With DFT (PBEsol), we obtain for Ti2TaNbRu4 (P4/mmm, no. 123) ((1,1) superlattice) a volume of 14.8 Å³/atom. Calculations on Mo6IrPt (Pm-3, no. 200) ((1,1) superlattice) with DFT (PBE) yield a volume of 15.6 Å³/atom. Calculations on Sr2HfTaO6 (P4/mmm, no. 123) ((2,2) superlattice) with DFT (PBEsol) yield a volume of 13.4 Å³/atom. Calculations on AlGaO3 (Cm) (2 + 2 superlattice) with DFT (PBEsol) yield a volume of 13.8 Å³/atom. Calculations on Ag2CuAuPd2Sn2 (Pm, no. 6) ((1,1) superlattice) with AM05 (remark: doubtful: it relaxed to a cell whose proportions differ from the given one's by over 8%) yield a volume of 16.8 Å³/atom. With DFT (PBE), we obtain for HfTiO4 (Pmma, no. 51) ((2,2) superlattice) a volume of 12.9 Å³/atom. Calculations on AlAg (P4/nmm, no. 129) with EAM (force field) yield a volume of 17.4 Å³/atom. Experimentally, AlAg (R-3m) has a volume of 17.18 Å³/atom (diffraction). Calculations on Zn2STe (P-4m2) with PET-OMat-S (machine-learned potential) yield a volume of 24.7 Å³/atom.